formula; symmetry; case; functional; remark; computed minimum vertical gap between the valence and conduction bands [eV]; experiment
cubic Ag₂MoO₄; -; -; GGA-PBE; -; 1.94; optical gap 3.38 eV (the highest of five samples, the lowest being 3.30 eV, at an unstated temperature, by diffuse reflectance, on a powder)
ZrCl₃; P6₃/mcm; -; PBE0; -; 1.93; -
vacancy-ordered double perovskite Rb2TeBr6; Fm-3m; -; rev-vdW-DF2; -; 2.09; -
marcasite-type RuP2; Pnnm; -; B3LYP; -; 2.12; -
Sm₂Ti₂O₅S₂; I4/mmm; r2SCAN-optimized structure; r²SCAN0; 4f levels left out; 2.92; band gap 2.0 eV (approximate value)
monoclinic NaSbS₂; C2/c; -; B3LYP; -; 2.30; NaSbS2 (alloy, Fm-3m): smallest direct gap 2.0 eV (film, optical absorption)
Zn3P2S8; P-4n2; -; B3LYP; -; 3.68; band gap 3.12 eV (optical)
seligmannite PbCuAsS₃; -; -; HSE06+D3; -; 1.72; band gap 1.31 eV (orthorhombic)
CaWO4; I41/a; -; r²SCAN+rVV10; -; 4.57; -
orthorhombic LiGaSe₂; -; -; r²SCANh; -; 3.33; band gap 3.3 eV (powder, diffuse reflectance)
HgIn2Te4; I-42m; -; HSE06 hybrid DFT; -; 1.21; band gap 0.9 eV (defect stannite, single crystal, 300 K, direct, E perpendicular to c, electroreflectance)
Zn₂Mo₃O₈; P6₃mc; at the r2SCAN+U geometry; G₀W₀@r²SCAN, plus r²SCAN's shift by spin-orbit coupling; -; 2.93; smallest direct gap 1.9 eV (single crystal, photoelectrochemical photocurrent spectrum)
Tl₄Nb₂S₁₁; P1̄; structure from r2SCAN with the rVV10 vdW correction; r²SCAN0; -; 2.73; -
Tl₃AsSe₃; R3m; structure from r2SCAN with the rVV10 vdW correction; B3LYP; it relaxed far from the starting structure; 1.54; band gap 1.3 eV
pyrophanite (MnTiO3); R-3; on the r2SCAN+U structure; HSE06 hybrid DFT; -; 3.64; -
cubic BaF₂; -; -; PBE0; -; 9.62; smallest direct gap 11.0 eV (fluorite, single crystal, Γ15-Γ1 interband transition, above exciton peak, reflection spectra)
RbFeMo₂O₈; P3̄m1; -; vdW-DF-cx; -; 1.15; -
Sr₂SnSe₅; P2₁2₁2; structure from r2SCAN with the rVV10 vdW correction; PBE0; -; 2.45; -
Ca5(PO4)3F; P63/m; -; HSEsol; -; 7.54; -
RbAuCl4; C2/c; -; B3LYP; -; 3.53; -
MgTe₂O₅; Pbcn; -; HSE06 hybrid DFT; -; 3.40; -
In₄Te₃; Pnnm; structure from r2SCAN with the rVV10 vdW correction; r²SCAN0; -; 1.18; band gap 0.46 eV
CsSmCdSe₃; Cmcm; -; BLYP; 4f levels left out; 1.89; band gap 2.45 eV (single crystal, (001) face)
CaTa₄O₁₁; P6₃22; r2SCAN-optimized structure; QSGW with the vertex; -; 6.53; band gap 4.5 eV (optical transmission)
EuCdGeS₄; Ama2; -; r2SCAN meta-GGA; -; 0.30; band gap 2.5 eV (orthorhombic)
delafossite CuFeO2; R-3m; -; B3LYP; -; 2.23; -
cubic CsSnCl₃; Pm3̄m; -; revPBE; -; 1.31; optical gap 2.83 eV (at room temperature, by diffuse reflectance, on a powder)
Lu2O3; Ia-3; -; r²SCAN+D3; -; 4.11; band gap 5.5 eV (optical edge)
Ba₃InS₄Cl; I4/mcm; -; HSE06+D3; -; 4.03; -
NbI5; P-1; on the r2SCAN+rVV10 structure; CAM-B3LYP; -; 3.87; -
monoclinic WO₃; P2₁/c; r2SCAN-optimized structure; G₀W₀@r²SCAN; -; 3.20; smallest direct gap 3.5 eV (direct optical gap, photoelectrochemical)
CsSmGeSe₄; P2₁2₁2₁; -; r²SCANh; 4f levels left out; 2.73; band gap 2.2 eV